Calculated properties

As measured, unstrained SiO2 (P3221) has a volume of 12.57 Å³/atom (diffraction). Within DFT-PBEsol, β-cristobalite silicon(IV) oxide [I-42d] (biaxially strained by +1.5% in the (110) plane) is found to have a volume of 16 Å³/atom. PtAg3 [C2/m] was studied in DFT (LDA), where its lowest optical phonon at the zone centre (negative if imaginary) equals 82.67 cm⁻¹. Within TM, MnAu5 [P-62m] is found to have a magnetic moment of 0.7 μB/atom. Sc6N3S2O [C2/m] was studied in vdW-DF3-opt2, where its volume equals 13 Å³/atom.